First-principles data

MnP-type NiSi (Pnma) by PBEsol → atomic volume 11.8 A^3/atom [experiment: volume 12.15 Å³/atom (diffraction)]
C (R-3m), -1.2% biaxial strain in the (0001) plane by vdW-DF2 → atomic volume 8.8 A^3/atom [experiment: unstrained C (Fd-3m): volume 5.67 Å³/atom (303 K, diffraction)]